DFT results

[DFT-PBE] rhombohedral ordered Si0.5Ge0.5 (space group No. 166), ε_biax = +1% in the (0001) plane: lowest ω_opt(Γ) (< 0 if imaginary) = 84.93 cm-1
[DFT (LDA)] ZrS2, 2D slab, under an in-plane biaxial strain of +1%: lowest ω_opt(Γ) (< 0 if imaginary) = 160.9 cm-1
[PET-MAD-S 1.6 (machine-learned potential)] cubic LiAg2Ga (space group No. 225): lowest ω_opt(Γ) (< 0 if imaginary) = 99.38 cm-1
[MACE-MPA-0+D3(BJ) (machine-learned potential)] tetragonal BaCaTi2O6 (space group No. 99): lowest ω_opt(Γ) (< 0 if imaginary) = 66.22 cm-1
[DFT-PBEsol] hexagonal AgAl (space group No. 187), ε_biax = +0.8% in the (0001) plane: lowest ω_opt(Γ) (< 0 if imaginary) = 136.5 cm-1
[DFT-PBEsol] theta-Al2O3 (space group C2/m), +2% biaxial strain in the (001) plane: lowest ω_opt(Γ) (< 0 if imaginary) = 186.7 cm-1
[r²SCAN+rVV10] TiS2 (space group P63/mmc), -1.5% uniaxial strain along [0001]: lowest ω_opt(Γ) (< 0 if imaginary) = 27.95 cm-1
[DFT-PBEsol] α-Li2O, +1.6% (111) biaxial strain, out-of-plane dimension fixed: lowest ω_opt(Γ) (< 0 if imaginary) = 416.5 cm-1, direction-averaged optical dielectric constant = 2.965 [expt.: unstrained Li2O (Fm-3m): electronic permittivity 2.68 (infrared reflectivity)]
[DFT-PBEsol] RuB2 (space group Pmmn), +2% uniaxial strain along [001]: lowest ω_opt(Γ) (< 0 if imaginary) = 137.9 cm-1
[DFT-PBEsol] NbWS4, 2D slab, under an in-plane biaxial strain of +2.4%: lowest ω_opt(Γ) (< 0 if imaginary) = 128.2 cm-1
[MACE-MPA-0 (machine-learned potential)] Pd2NiAg2Cu7 (space group Pmm2): lowest ω_opt(Γ) (< 0 if imaginary) = 69.57 cm-1
[DFT-PBE] orthorhombic W2MoSi6 (space group No. 21): lowest ω_opt(Γ) (< 0 if imaginary) = 152.8 cm-1